Calculated properties

formula & symmetry & theory & volume [Å3/atom] & expt. \\
\hline
cubic CsTlF3 & Fm-3m, cubic & HSE06 hybrid DFT & 23 & - \\
tetragonal zinc aluminum sulfide (ZnAl2S4) & I41/a, tetragonal & r2SCAN meta-GGA & 26 & ZnAl2S4 (Fd-3m): volume = 17.88 Å³/atom (diffraction) \\
hexagonal Sc6FeTe2 & P-62m, hexagonal & r2SCAN meta-GGA & 22 & - \\
tetragonal Y3Al2 & P42/mnm, tetragonal & r2SCAN meta-GGA & 26 & - \\